Simulation summary

trigonal BeSe (P-3m1) was studied in HSE06+D3 (remark: without LO-TO splitting), where its highest-frequency Γ mode without LO–TO splitting equals 531 1/cm. In experiments on BeSe (F-43m), the highest zone-centre phonon is 501 cm⁻¹ (film, Raman scattering). tetragonal LiNi2P2 (I4/mmm) ((001) in-plane biaxial strain of +3%) was studied in SG4 (remark: without LO-TO splitting), where its highest-frequency Γ mode without LO–TO splitting equals 485 1/cm. trigonal In5AlAs3Sb3 (P3m1) was studied in DFT (PBEsol) (remark: without LO-TO splitting), where its highest-frequency Γ mode without LO–TO splitting equals 344 1/cm. Within DFT (r2SCAN), orthorhombic ordered W0.5Mo0.5Pt (Pmmm) (remark: without LO-TO splitting) is found to have a highest-frequency Γ mode without LO–TO splitting of 201 1/cm. monoclinic MgBiSbF8 (Cm) was studied in HSE06+D3(BJ) (remark: without LO-TO splitting), where its highest-frequency Γ mode without LO–TO splitting equals 550 1/cm. Within DFT (PBEsol), cubic PbSiO3 (Pm-3m) ((001) in-plane biaxial strain of -4.5%) (remark: without LO-TO splitting) is found to have a highest-frequency Γ mode without LO–TO splitting of 722 1/cm. Within DFT (PBEsol), monoclinic SrGe2Br5Cl (Cm) (remark: without LO-TO splitting) is found to have a highest-frequency Γ mode without LO–TO splitting of 193 1/cm. Within rVV10, Ga4Te3Se (Pm) (remark: without LO-TO splitting) is found to have a highest-frequency Γ mode without LO–TO splitting of 267 1/cm. monoclinic Li2PtO3 (C2/m) (+0.75% [100] uniaxial strain) was studied in DFT (PBEsol) (remark: without LO-TO splitting), where its highest-frequency Γ mode without LO–TO splitting equals 594 1/cm. Within DFT (r2SCAN), cubic RhPSe (P2_13) (remark: without LO-TO splitting) is found to have a highest-frequency Γ mode without LO–TO splitting of 395 1/cm. Ga2SSe2 (Imm2) was studied in DFT (PBEsol) (remark: without LO-TO splitting), where its highest-frequency Γ mode without LO–TO splitting equals 374 1/cm. B5P2AsBi2 (C2) was studied in DFT (r2SCAN) (remark: without LO-TO splitting), where its highest-frequency Γ mode without LO–TO splitting equals 727 1/cm. Within DFT (PBEsol), orthorhombic Sr2Bi3 (Immm) (remark: without LO-TO splitting) is found to have a highest-frequency Γ mode without LO–TO splitting of 127 1/cm. Within DFT (r2SCAN), orthorhombic Zr3NiN (Cmcm) (remark: without LO-TO splitting) is found to have a highest-frequency Γ mode without LO–TO splitting of 488 1/cm. Within hybrid DFT (HSE06), CaCu4P2 (R-3m) (on the lattice of CaCu4As2) (remark: without LO-TO splitting) is found to have a highest-frequency Γ mode without LO–TO splitting of 279 1/cm. PdTl2F6 (Fm-3m) (-2.25% uniaxial strain along [110], other dimensions held) was studied in DFT (r2SCAN) (remark: without LO-TO splitting), where its highest-frequency Γ mode without LO–TO splitting equals 592 1/cm. Within DFT (PBEsol), tetragonal MgSc2Cu (P4/mmm) (remark: without LO-TO splitting) is found to have a highest-frequency Γ mode without LO–TO splitting of 243 1/cm. Within PET-OMAD-S+D3(BJ) (machine-learned potential), monoclinic ZrSSe (P2_1/m) ((100) in-plane biaxial strain of +0.75%) (remark: without LO-TO splitting) is found to have a highest-frequency Γ mode without LO–TO splitting of 322 1/cm. orthorhombic CuGe2P3 (Imm2) was studied in PET-OMAD-S (machine-learned potential) (remark: without LO-TO splitting), where its highest-frequency Γ mode without LO–TO splitting equals 389 1/cm. trigonal Ga5AlP3Sb3 (P3m1) was studied in PET-MAD-S 1.6 (machine-learned potential) (remark: without LO-TO splitting), where its highest-frequency Γ mode without LO–TO splitting equals 432 1/cm. cubic Ni3In (Pm-3m) was studied in hybrid DFT (HSE06) (remark: without LO-TO splitting), where its highest-frequency Γ mode without LO–TO splitting equals 251 1/cm. trigonal SnTaGe2 (P3m1) was studied in DFT (r2SCAN) (remark: without LO-TO splitting), where its highest-frequency Γ mode without LO–TO splitting equals 290 1/cm. Within MACE-MPA-0 (machine-learned potential), orthorhombic CoNiFe (Imm2) (remark: without LO-TO splitting) is found to have a highest-frequency Γ mode without LO–TO splitting of 222 1/cm. Within r2SCAN+D4, delafossite AgAlO2 (R-3m) (+2.4% biaxial strain in the (10-10) plane) (remark: without LO-TO splitting) is found to have a highest-frequency Γ mode without LO–TO splitting of 675 1/cm. Experiment gives unstrained AgAlO2 (3-layer polytype, R-3m) a highest zone-centre phonon of 711 cm⁻¹ (powder, Raman).